First-principles data

Crystal; Symmetry; System; Theory; Remark; Result; experiment
ZrTiN2; R-3m; neutral Ti-on-Zr antisite, 28-atom cell, from the pure elements; r2SCAN meta-GGA; doubtful: it includes the strain energy of another functional's geometry; defect formation energy -0.08 eV; -
Sb2S3; R-3m; neutral S vacancy (6-fold site), 35-atom cell, S-rich; MACE-MPA-0 (machine-learned potential); doubtful: it includes the strain energy of another functional's geometry; defect formation energy 1.01 eV; -
In5As3Sb2; Cm; -; revTPSS; doubtful: it includes the strain energy of another functional's geometry; enthalpy of formation -0.10 eV/atom; -
NaNbSe2; P63/mmc; Ba substituting for Na, under +1.2% of biaxial strain in the (0001) plane, 25% Ba; r2SCAN meta-GGA; doubtful; "net spin magnetisation per cell 0.125 μ_B; largest local magnetic moment (spin contribution) 0.021 μ_B"; -
L12 Pd3La; Pm-3m; (111) surface plane, thickness t = 9.6 Å; DFT (PBEsol); -; surface energy σ 1.31 J/m^2; -
hexagonal BiHg2K2Sb; P-6m2; -; DFT (PBEsol); doubtful; calculated E_LUMO − E_HOMO 0.000 eV; -
zinc-blende InP; F-43m; (110) surface, 18.7 Å film; WC; -; conduction band minimum below the vacuum level 4.26 eV; electron affinity = 4.38 eV (single crystal, (110) face, photoelectric threshold minus gap)
orthorhombic In3NAs2; Imm2; (100) surface plane, thickness t = 8.0 Å; PBE+D3(BJ); -; ionization potential 5.05 eV; -
trigonal Sn3SiGe4; P3m1; neutral germanium vacancy defect (Vac_Ge) (site 3 of 4), periodic cell with 32 atoms; r2SCAN meta-GGA; -; density of states N(E) averaged over approximately E_F ± 0.4 eV 0.192 states/eV per atom; -
In2AlGaO6; Cm; -; DFT-LDA; -; average electron effective mass 0.25 m₀; -
tetragonal zinc aluminum selenide; I-4; substitutional germanium on the aluminum site (Ge_Al) (site 2 of 2), x_Ge = 25%; mBJ; -; "calculated width of the largest electronic gap close to E_F 1.369 eV; calculated E_LUMO − E_HOMO 0.000 eV"; ZnAl2Se4 (I-4): band gap = 3.52 eV (at 13 K, by optical spectroscopy, on a single crystal)
2H-tungsten diselenide; P63/mmc; neutral interstitial tungsten (W_i), supercell size: 24 atoms, chemical potential limit: Se-rich; rev-vdW-DF2; doubtful: the cells may differ in a second way, such as a distortion that only some of them made, so their differences needn't come from the stated change; defect formation energy 7.42 eV; -
tetragonal TlCsClI; P4mm; (110) surface plane, thickness t = 10.3 Å; PET-OMat-S+D3(BJ) (machine-learned potential); -; surface energy σ 0.14 J/m^2; -
NbMo2; Fmmm; -; PET-MAD-S 1.6 (machine-learned potential); -; atomic volume 16.4 A^3/atom; -
trigonal TaSi2C3; P3m1; (11-20) surface plane, thickness t = 7.9 Å; DFT (PBEsol); -; density of states N(E) averaged over approximately E_F ± 0.2 eV 0.193 states/eV per atom; -
rhombohedral Al4Ti; R-3m; -; DFT (PBE); -; "lattice parameter a 2.939 Å; unit-cell parameter c 33.55 Å; volumetric mass density 3.092 g cm⁻³; mean nearest-neighbour distance 2.794 Å; shortest nearest-neighbor distance 2.781 Å"; -
2H delafossite copper aluminum oxide; -; (11-20) surface plane, thickness t = 7.1 Å; WC; -; calculated energy band gap 1.61 eV; -
orthorhombic arsenic trioxide; Fdd2; -; PBE+D2; -; atomic volume 17.1 A^3/atom; As2O3 (P21/c): volume = 15.41 Å³/atom (diffraction)
rhombohedral NaSbSSe; R3m; -; HSE06@PBE; -; calculated lowest direct band-gap energy E_dir 1.669 eV; -
SnGeSe4; P2/m; sheet, 2 layers; PBE+D3(BJ); doubtful; electron work function 5.67 eV; -
triclinic Ga2In3Al3P6As2; P1; -; r²SCAN+rVV10; -; average electron effective mass 0.20 m₀; -
monoclinic In2TeSe; Cm; 2D slab, 1-layer; PET-MAD-S 1.6+D3(BJ) (machine-learned potential); -; enthalpy of formation -0.49 eV/atom; -
body-centered tetragonal tin; I4/mmm; substitutional lead (Pb_Sn), x_Pb = 3.12%; DFT (PBEsol); -; density of states N(E) averaged over approximately E_F ± 0.4 eV 0.560 states/eV per atom; -
hexagonal titanium aluminide; P-6m2; (11-20) surface plane, thickness t = 8.6 Å; EAM (force field); -; surface energy σ 1.26 J/m^2; -
rock salt nickel oxide; -; -; PET-OMat-S (machine-learned potential); not the ground state; atomic volume 9.4 A^3/atom; volume = 9.08 Å³/atom (diffraction)
monoclinic NbLuS6; Pm; 2D slab, 1-layer; vdW-DF-cx; doubtful: it includes the strain energy of another functional's geometry; enthalpy of formation -1.16 eV/atom; -
trigonal Zn3SnMg2S3Se3; P31m; substitutional arsenic on the selenium site (As_Se), 1 in every 9 substituted; DFT (PBE); -; "lattice parameter a 7.000 Å; unit-cell parameter c 6.994 Å; mean dopant-site bond length (CN = 4) 2.529 Å; volumetric strain based on volume per atom -0.560 %"; -
Janus PtSSe; -; 2D slab, 2 layers thick; PBE+D3(BJ); -; "mean nearest-neighbour distance 2.445 Å; z_max − z_min of the atomic positions 7.411 Å; average interlayer spacing 4.864 Å"; -
In2O3; C2/m; (100) surface, 17.4 Å film; HSE06@PBE; -; ionization potential 7.44 eV; In2O3 (Ia-3): ionisation energy = 8.15 eV
A15 Nb3Ga; Pm-3n; In substituting for Ga, 1 in 8; r2SCAN meta-GGA; -; density of states N(E) averaged over approximately E_F ± 0.4 eV 1.140 states/eV per atom; -
tetragonal iron mononitride; I-4m2; biaxially strained by +2.4% in the (001) plane; SCAN; -; density of states N(E) averaged over approximately E_F ± 0.4 eV 0.536 states/eV per atom; -
rhombohedral Ag2ReCl6; R-3; 2D slab, 1-layer; rev-vdW-DF2; -; ionization potential 6.39 eV; -